{"compound": "Ca₂Nb₂O₇", "space_group": "C2/m, no. 12", "method": "DFT-HSE06", "formation energy per atom [eV/atom]": -3.09, "expt.": "Ca2Nb2O7 (P21): formation enthalpy -3346 kJ/mol (298.15 K)"}
{"compound": "Ta₃PdAu₂", "space_group": "P4/mmm, no. 123", "system": "keeping the Ta₃PdPt₂ lattice", "method": "DFT-r2SCAN", "theoretical band-gap energy [eV]": 0.00}
{"compound": "LaCuPO", "space_group": "R-3m", "method": "DFT-r2SCAN", "formation energy per atom [eV/atom]": -1.93}
{"compound": "VS₂H", "space_group": "R3m, no. 160", "system": "uniaxially strained by +1% along [1-100]", "method": "B1WC", "theoretical band-gap energy [eV]": 1.85}
{"compound": "Cs₃Ag₂I", "space_group": "P4/mmm, no. 123", "system": "uniaxially strained by -3% along [100]", "method": "DFT-HSE06", "V/N [Å3/atom]": 48.0}
{"compound": "TaTi2C2", "space_group": "P63/mmc", "method": "DFT (LDA)", "electronic density of states near the Fermi level (within about 0.2 eV) [states/eV per atom]": 0.642}
{"compound": "InGa₅P₂Sb₄", "space_group": "P3m1, no. 156", "method": "DFT-r2SCAN", "V/N [Å3/atom]": 26.9}
{"compound": "Ca2GeS4", "space_group": "P21/m", "method": "DFT (LDA)", "orientationally averaged effective hole mass (harmonic average) [mₑ]": 0.654}
{"compound": "Y₃Co₇Au₂", "space_group": "R-3m, no. 166", "method": "r2SCAN+rVV10", "remark": "doubtful: it includes the strain energy of another functional's geometry", "formation energy per atom [eV/atom]": -0.19}
{"compound": "Ag₆Cu", "space_group": "C2/m, no. 12", "system": "+1.8% [100]/[010] shear strain", "method": "DFT-PBEsol", "theoretical band-gap energy [eV]": 0.00}
{"compound": "LuCu₄Al₈", "space_group": "I4/mmm, no. 139", "method": "r2SCAN-L", "electronic density of states near the Fermi level (within about 0.4 eV) [states/eV per atom]": 0.255}
{"compound": "SiP₄Se₇", "space_group": "P-3m1, no. 164", "method": "BEEF-vdW", "remark": "doubtful: the gap is so narrow that the bands may be crossed or inverted", "theoretical minimum direct energy gap [eV]": 0.234}
{"compound": "RbLiIrF₆", "space_group": "P312, no. 149", "method": "SevenNet-0 (machine-learned potential)", "V/N [Å3/atom]": 17.1}
{"compound": "Mn₂Fe₅Pd₃", "space_group": "P2/m, no. 10", "method": "optB86b-vdW", "remark": "doubtful", "electronic density of states near the Fermi level (within about 0.2 eV) [states/eV per atom]": 0.949, "spin polarization ratio near the Fermi energy [%]": -3.87, "maximum site-projected spin moment [μB]": 2.773}
{"compound": "Pd6AgAuZn4", "space_group": "I4/mmm", "method": "DFT-PBEsol", "formation energy per atom [eV/atom]": -0.45}
{"compound": "HfNb₃Si₂Ge₂", "space_group": "Pm, no. 6", "method": "DFT-r2SCAN", "V/N [Å3/atom]": 16.4}
{"compound": "Ga₅AlN₃P₃", "space_group": "Cm, no. 8", "method": "DFT (LDA)", "remark": "doubtful: it includes the strain energy of another functional's geometry", "formation energy per atom [eV/atom]": -0.58}
{"compound": "Li₃CoC₄", "space_group": "Immm, no. 71", "method": "DFT-r2SCAN", "electronic density of states near the Fermi level (within about 0.2 eV) [states/eV per atom]": 0.105, "spin polarization ratio near the Fermi energy [%]": -13.82, "arithmetic mean of the Voigt and Reuss shear moduli [GPa]": 51.03, "modulus of elasticity (Hill average) [GPa]": 124.0, "maximum site-projected spin moment [μB]": 0.421, "Poisson's ratio (Voigt–Reuss–Hill average)": 0.214}
{"compound": "CoGeO₃", "space_group": "R32, no. 155", "method": "PBEsol+DMFT", "maximum long-time d-shell magnetic moment in the paramagnetic phase [μB]": 2.869, "largest instantaneous d-shell magnetic moment [μB]": 2.894}
{"compound": "LaY₂Sc₃O₉", "space_group": "Cm, no. 8", "method": "DFT-r2SCAN", "formation energy per atom [eV/atom]": -3.77}
{"compound": "Ag₂HgSnS₂Se₂", "space_group": "C2, no. 5", "method": "B3PW91", "theoretical band-gap energy [eV]": 0.94}
{"compound": "CClN", "space_group": "Pmmn, no. 59", "method": "HSE06+D3", "average electron effective mass [mₑ]": 0.74}
{"compound": "Sc₄AgGa₂In", "space_group": "R-3m, no. 166", "method": "DFT-r2SCAN", "electronic density of states near the Fermi level (within about 0.2 eV) [states/eV per atom]": 0.709}
{"compound": "TlAgCdS2", "space_group": "P2/c", "method": "HLE17", "orientationally averaged effective hole mass (harmonic average) [mₑ]": 1.093}